compound  space group  functional  average volume per atom [Å3/atom]  experimental value
PoY  Fm3̄m  r²SCAN  31.8  volume = 30.53 Å³/atom (diffraction)
C₆FeN₆Sn₂  P3̄  rVV10  15.8  -
Zr8In4AlGa3  I4/mmm  PET-MAD-S 1.6 (machine-learned potential)  20.4  -
Ga₂RuSc₃Zn₃  P6̄2m  HSE  17.6  -
IrW₃  Pm3̄n  OFR2  15.4  -
Cr6PdRh  Pm-3  MS1  12.1  -
MgPd₄Sc₂Sn  R3̄m  GGA-PBEsol  16.8  -
AuCuRhZn  F4̄3m  r²SCAN  13.8  -
N₂SrZr  Imma  r²SCAN  14.6  -
CuNaS₄SnZn  I4̄  r²SCAN  22.1  -
DyRh2Si2  I4/mmm  GGA-PBEsol  16.0  -
InPdZr₆  I4/mmm  r²SCAN  21.8  -
Cd₆LaY  P4/mmm  GGA-PBEsol  23.0  -
Ag₄Al₃  Cm  GGA-PBEsol  16.2  -
Ba5SrLa2In8  I4/mmm  HSEsol  34.6  -
N₂OZr₂  I4/mmm  r²SCAN  17.8  -